Simulation summary

DFT-PBEsol predicts that a two-dimensional structure of Ge₂CrWTe₆ (remark: doubtful: a missing or small moment may come from starting with too little spin, or none) has a density of electronic states g(E) within roughly 0.4 eV on either side of the Fermi level of 0.625 states/eV per atom and a spin polarisation near the Fermi level of 1.00 %. DFT (LDA) gives trigonal AlGaNAs(112̄0) surface (No. 156) (5.3 Å thick film) a calculated smallest valence-to-conduction band gap at the same k-point of 1.161 eV. DFT-PBEsol gives a neutral hafnium antisite on the titanium site (site 1 of 2) in orthorhombic hafnium tungsten titanium oxide HfWTi₂O₈ (No. 35) (24 atoms per supercell) a density of electronic states g(E) within roughly 0.4 eV on either side of the Fermi level of 0.404 states/eV per atom, a spin polarisation near the Fermi level of 28.78 %, a net spin magnetic moment per cell of 1.84 μ_B and a largest single-site spin moment (m_max) of 0.312 μ_B. In the lab, SnS (Pnma) shows a band gap of 1.07 eV. DFT-PBEsol gives alpha-tin monosulfide (No. 62) a calculated bandgap of 0.51 eV. PET-OMAD-S (machine-learned potential) predicts that silicon incorporated on the arsenic sublattice (site 7 of 7) in monoclinic SbAs₇ (No. 6) (sublattice concentration 1/28) (remark: doubtful: it includes the strain energy of another functional's geometry) has an energy of substitution of 0.15 eV. DFT-PBE predicts that platinum incorporated on the copper sublattice in rhombohedral intermetallic AlCu (No. 166) (sublattice concentration 1/16) has a density of electronic states g(E) within roughly 0.4 eV on either side of the Fermi level of 0.326 states/eV per atom. DFT-PBEsol gives a neutral aluminum antisite on the indium site in orthorhombic indium aluminum antimonide InAl₃Sb₄ (No. 38) (relative to the pure elements, supercell of 32 atoms) a ΔEf of -0.15 eV. DFT-PBEsol gives monoclinic Ge₃Sn₂SiN₈ (No. 6) a calculated bandgap of 1.39 eV. DFT-PBEsol predicts that orthorhombic silver thallium telluride AgTlTe(010) surface (No. 62) (4.8 Å thick film) has a conduction band minimum below the vacuum level of 3.59 eV. DFT-r2SCAN predicts that a neutral boron antisite on the arsenic site (site 1 of 3) in orthorhombic AlBAs₂ (No. 24) (32 atoms per supercell) has an average outward displacement of the defect's nearest neighbors of -0.231 Å and a max. displacement of host atoms of 0.376 Å. When SnS2 (P-3m1) is measured, the electron affinity is 4.16 eV (single crystal, 300 K, slight surface contamination, possible band bending, XPS and IPES). DFT (LDA) gives a two-dimensional structure of 2H-tin disulfide (No. 164) (number of layers: 3) a conduction band minimum below the vacuum level of 5.54 eV. DFT-PBEsol gives a (0001) film of InAl3 (about 8 Å thick, with Cd for the outermost In) (remark: doubtful) a density of electronic states g(E) within roughly 0.2 eV on either side of the Fermi level of 0.562 states/eV per atom. HSE06@PBE gives neutral interstitial nitrogen in tetragonal SiGe₂N₄ (No. 122) (28 atoms per supercell) a calculated maximum gap around the Fermi energy of 1.611 eV, a calculated energy gap between occupied and unoccupied states of 1.611 eV, a net spin magnetic moment per cell of 1 μ_B and a largest single-site spin moment (m_max) of 0.174 μ_B. Measurements on Ag (Fm-3m) find a volume of 17.05 Å³/atom (293 K, diffraction). DFT (LDA) gives fcc silver a cell volume per atom of 16.0 A^3/atom. DFT-PBE gives CrMnO4 (Cmmm) a lattice constant a of 6.284 Å, a b-axis length of 6.291 Å and a cell parameter along the c axis of 2.890 Å. PBE0 predicts that orthorhombic magnesium cobalt oxide MgCoO₂(100) surface (No. 31) (6.6 Å thick film) (remark: not the ground state) has a largest single-site spin moment (m_max) of 2.475 μ_B. DFT-r2SCAN predicts that a neutral missing oxygen atom in tetragonal rutile tin dioxide (supercell of 24 atoms, under tin-rich conditions) (remark: doubtful: it includes the strain energy of another functional's geometry) has a ΔEf of 1.79 eV. DFT (LDA) gives triclinic Ga₅Al₃Te₂Se₂S₄ (No. 1) a cell volume per atom of 24.9 A^3/atom. DFT-PBE gives monoclinic zinc selenate(001) surface (No. 13) (7.2 Å thick film) (remark: doubtful: the cells may differ in a second way, such as a distortion that only some of them made, so their differences needn't come from the stated change) a conduction band minimum below the vacuum level of 5.98 eV. As measured, AlN (wurtzite, P63mc) has an electron affinity of 1.9 eV (298 K). r2SCAN+D3(BJ) predicts that layered hexagonal aluminum nitride(112̄0) surface (8.3 Å thick film) has a conduction band minimum below the vacuum level of 2.29 eV. rSCAN predicts that monoclinic Sb₄Se₃Te₃ (No. 12) (remark: doubtful: it includes the strain energy of another functional's geometry) has a formation energy from the elements of -0.17 eV atom⁻¹. DFT-PBEsol gives phosphorus incorporated on the oxygen sublattice in tetragonal cupric oxide (No. 131) (sublattice concentration 1/16) a lattice constant a of 2.935 Å, a cell parameter along the c axis of 5.136 Å, a ⟨d⟩ from the doped site to its 4 NNs of 2.160 Å and an atomic volume change ΔΩ/Ω0 of 3.314 %. MS2 predicts that a neutral lead antisite on the calcium site in tetragonal calcium lead titanium oxide CaPbTi₂O₆ (No. 99) (relative to the pure elements, supercell of 40 atoms) (remark: doubtful: it includes the strain energy of another functional's geometry) has a ΔEf of 4.19 eV. DFT-PBE gives cubic gold diantimonide (No. 205) a density of electronic states g(E) within roughly 0.4 eV on either side of the Fermi level of 0.430 states/eV per atom.